Task: estimate the DFT (PBEsol) result for K₃Cl₂I (space group P6̄m2) (at 6 gigapascals).
Answer: orientationally averaged effective hole mass (harmonic average) 0.735 m₀

Task: estimate the r2SCAN+rVV10 result for ScB3N4 (space group Imm2) (on the lattice of AlB3N4).
Answer: DOS within ~0.2 eV of E_F 0.142 states/eV per atom

Q: What does MACE-MPA-0 (machine-learned potential) give for CrMoW₂C₄ (space group Pmm2) (ε_biax = -0.5% in the (001) plane)?
A: The volume is 9.8 A^3/atom.

Q: What does DFT (PBE) give for InSc₃N₄ (space group I4/mmm)?
A: The B_0 is 188 GPa.

Task: estimate the vdW-DF-cx result for CuLi₂P (space group Fm3̄m).
Answer: heat of formation -0.28 eV per atom

Task: estimate the CHGNet 0.3.0 (machine-learned potential) result for AlInN₂ (space group P3m1).
Answer: Hill-averaged shear modulus G_H 56.47 GPa, E_Hill 151.9 GPa, elastic stiffness coefficient c11 249.8 GPa, elastic stiffness coefficient c12 117.0 GPa, elastic stiffness coefficient c13 112.8 GPa and elastic stiffness coefficient c33 284.7 GPa

Q: What does r2SCAN meta-GGA give for MgCa₃LiB₃N₆ (space group R3̄m) (ε_biax = +3.6% in the (0001) plane)?
A: The lowest zone-center optical phonon frequency (negative if imaginary) is 90.37 1/cm, the average high-frequency dielectric constant is 4.100, the directionally averaged long-wavelength refractive index is 2.025 and the optical anisotropy Δn (n_e − n_o) is -0.033.

Task: estimate the r2SCAN meta-GGA result for cubic barium stannate (space group Pm3̄m).
Answer: volume 14.1 A^3/atom
Measurements on it find a volume of 13.87 Å³/atom (diffraction).

Q: What does PET-OMat-S (machine-learned potential) give for Sn₂CuAu (space group P3̄m1) (ε_biax = +1.5% in the (0001) plane)?
A: The volume is 22.0 A^3/atom.

Task: estimate the DFT (PBEsol) result for Sn3SeTe2 (space group P-3m1) (remark: without LO-TO splitting).
Answer: highest Γ-point phonon frequency 142 1/cm

Task: estimate the DFT (PBEsol) result for Pb2TiSnO6 (space group Amm2).
Answer: computed direct gap E_g,dir 1.968 eV

Q: What does DFT-LDA give for Ti₄LaCa₂LiO₁₂ (space group I4/mmm)?
A: The computed direct gap E_g,dir is 1.903 eV.

Task: estimate the rSCAN result for beta-molybdenum disilicide.
Answer: computed band gap 0.15 eV

Q: What does PET-OMAD-S (machine-learned potential) give for HgS (mercury sulfide) (space group P3₂21)?
A: The volume is 23.2 A^3/atom.
Experiment gives HgS (P3221) a volume of 23.55 Å³/atom (diffraction).

Q: What does PET-OMat-S (machine-learned potential) give for PdNiGeSi (space group Pm) (remark: without LO-TO splitting)?
A: The highest Γ-point phonon frequency is 364 1/cm.

Task: estimate the DFT (PBE) result for CoFe₆Mn (space group P4/mmm) (ε_biax = -1.5% in the (001) plane).
Answer: ε_⊥ (normal to the (001) plane) 1.735 %